Simulation summary

formula & symmetry & case & method & remark & result & experiment \\
\hline
monoclinic AlNbO₄ & C2/m, #12 & -4.5% (001) biaxial strain & PBE & without LO-TO splitting & highest phonon wavenumber at q = 0 (without LO–TO splitting) 933 cm-1 & - \\
rhombohedral ordered Ga₀.₅In₁.₅O₃ & R3, #146 & - & GW (G0W0@PBE) & - & theoretical VBM–CBM gap 2.58 eV & - \\
Ag2AlBZrO6 & R3m & - & PBE & without LO-TO splitting & highest phonon wavenumber at q = 0 (without LO–TO splitting) 1120 cm-1 & - \\
MoPtSe4 & P-6m2 & - & r2SCAN & doubtful: it includes the strain energy of another functional's geometry & formation energy -0.28 eV/atom & - \\
monoclinic ordered GeZr₀.₅Ti₀.₅O₄ & P2, #3 & +1.5% (001) biaxial strain & MACE-MPA-0+D3(BJ) (machine-learned potential) & - & volume 12.0 Å3/atom & - \\
orthorhombic VTa₂Si₆ & Fmmm, #69 & - & SevenNet-l3i5 (machine-learned potential) & - & arithmetic mean of the Voigt and Reuss shear moduli 78.41 GPa; Young's modulus E in the Hill approximation 211.5 GPa & - \\
monoclinic ZrPtAs₂Cl₂ & P2/m, #10 & - & PBE & - & length of lattice vector a 6.205 Å; length of lattice vector b 3.953 Å; cell length c 6.319 Å; crystallographic density Dx 6.144 g/cc; mean nearest-neighbour (NN) spacing 2.510 Å; β (conventional cell) 117.8 degrees & - \\
trigonal YScGaN₃ & P3m1, #156 & - & PET-OMAD-S (machine-learned potential) & - & elastic stiffness constant C44 71.56 GPa; Hill-averaged Poisson ratio 0.330; longitudinal acoustic velocity (polycrystalline average) 6.932 km s⁻¹; polycrystalline transverse sound velocity 3.495 km s⁻¹; θD from elastic constants 515.8 K & - \\
beta-quartz GeO₂ & P6₂22, #180 & at 3 GPa & HSE06@PBE & - & theoretical VBM–CBM gap 5.31 eV & GeO2 (rutile, P42/mnm) at ambient pressure: band gap 4.68 eV (10 K, optical absorption) \\
SnGeSb4Te8 & Cm & -1% biaxial strain in the (100) plane & PBE+D3(BJ) & - & length of lattice vector a 27.71 Å; length of lattice vector b 4.241 Å; cell length c 7.353 Å; crystallographic density Dx 6.555 g/cc; mean nearest-neighbour (NN) spacing 2.972 Å; minimum first-shell distance around Sn 2.966 Å & - \\
trigonal ordered Si₁.₅Ge₀.₅C & P3m1, #156 & - & PET-MAD-S 1.6 (machine-learned potential) & - & volume 13.1 Å3/atom & - \\
triclinic Na₆FeB₄O₁₀ & P-1, #2 & - & PBE+U & - & formation energy -2.40 eV/atom & - \\
hexagonal Lu₂CoIn₃ & P6₃/mmc, #194 & in the ferromagnetic phase & PBE & - & magnetic moment per atom 0.00 μB/atom & - \\
trigonal BAlAsN & P3m1, #156 & - & PET-OMat-S (machine-learned potential) & - & elastic stiffness constant C44 65.42 GPa; Hill-averaged Poisson ratio 0.217; longitudinal acoustic velocity (polycrystalline average) 7.985 km s⁻¹; polycrystalline transverse sound velocity 4.798 km s⁻¹; θD from elastic constants 677.5 K & - \\
rhombohedral MnO & R-3m, #166 & - & HSE06 & - & theoretical VBM–CBM gap 2.90 eV & MnO (manganosite, Fm-3m): band gap 3.6 eV \\
TaNiAl & Cmmm & - & MACE-MPA-0 (machine-learned potential) & doubtful: it relaxed to a cell whose proportions differ from the given one's by over 8% & bulk modulus B0 165 GPa & - \\
trigonal ZnSiN₂ & P3m1, #156 & - & LDA & - & formation energy -1.05 eV/atom & - \\
tetragonal Ca₂SnPCl₃ & P4/mmm, #123 & - & PBEsol & - & formation energy -1.57 eV/atom & - \\
trigonal KInBr₂ & P-3m1, #164 & - & PBEsol & - & volume 34.9 Å3/atom & - \\
tetragonal ordered Sc₀.₅Al₀.₅N & P-4m2, #115 & - & PET-OMat-S (machine-learned potential) & - & volume 12.6 Å3/atom & - \\
tetragonal EuZn₂Ge₂ & I4/mmm, #139 & at 0.5 GPa & PBE & - & magnetic moment per atom 1.40 μB/atom & EuZn2Ge2 (I4/mmm) at ambient pressure: saturation moment per atom 1.32 μB (powder, in a saturating field, 2 K, magnetization at 5.5 T) \\
cubic LiBr & F-43m, #216 & - & r2SCAN & - & polycrystalline transverse sound velocity 1.571 km s⁻¹; θD from elastic constants 179.1 K & LiBr (Fm-3m): transverse speed of sound 2.072 km/s (isotropic speed); LiBr (NaCl structure, Fm-3m): Debye temperature 246.8 K (from elastic constants, zero pressure) \\
cubic ordered AlSb₀.₇₅As₀.₂₅ & P-43m, #215 & - & PBEsol & - & harmonic mean of the directional hole effective masses 0.175 mₑ; arithmetic mean of the Voigt and Reuss shear moduli 30.76 GPa; Young's modulus E in the Hill approximation 78.30 GPa; elastic stiffness constant C11 85.87 GPa; elastic stiffness constant C12 43.21 GPa & - \\
trigonal TaReSe₃Te & P3m1, #156 & - & rev-vdW-DF2 & - & average DOS within approximately ±0.2 eV of the Fermi level 0.855 states/eV per atom & - \\
cubic SrTiO₃ & Pm-3m, #221 & -3% (001) biaxial strain & WC & - & strain energy 29.30 meV per atom; average in-plane normal stress (+ tensile, − compressive) -13.91 GPa & - \\
hexagonal NbFe₆Ge₆ & P6/mmm, #191 & +3% shear deformation between [1-100] and [0001] & PET-OMat-S (machine-learned potential) & - & strain energy 2.673 meV per atom; shear stress component 2.076 GPa & - \\
tetragonal ordered Sn₀.₄Ge₀.₆Se₀.₈Te₀.₂ & I4mm, #107 & - & PET-MAD-S 1.6 (machine-learned potential) & - & frequency of the lowest Γ-point optical mode (negative values denote imaginary frequencies) -109.5 cm-1 & - \\
rhombohedral Ti₂CN & R-3m, #166 & - & WC & - & average DOS within approximately ±0.2 eV of the Fermi level 0.333 states/eV per atom; Fermi velocity averaged over the Fermi surface 5.930 10⁵ m/s & - \\
monoclinic Mg₄CuGaO₆ & P2/m, #10 & - & HSE06 & - & theoretical lowest direct band-gap energy E_dir 2.312 eV & - \\
rhombohedral FeNi & R-3m, #166 & - & r2SCAN & - & magnetic moment per atom 1.73 μB/atom & Fe0.5Ni0.5 (alloy, Fm-3m): saturation moment per atom 1.56 μB (single crystal, 300 K, disordered, volume magnetization) \\
TiBr4 & C2/c & -2.4% biaxial strain in the (001) plane & PBE+D3(BJ) & - & CBM effective mass 3.89 mₑ & - \\
Sr3GeS & P3m1 & +3% biaxial strain in the (0001) plane, other dimensions held & PBEsol & - & theoretical VBM–CBM gap 0.18 eV & - \\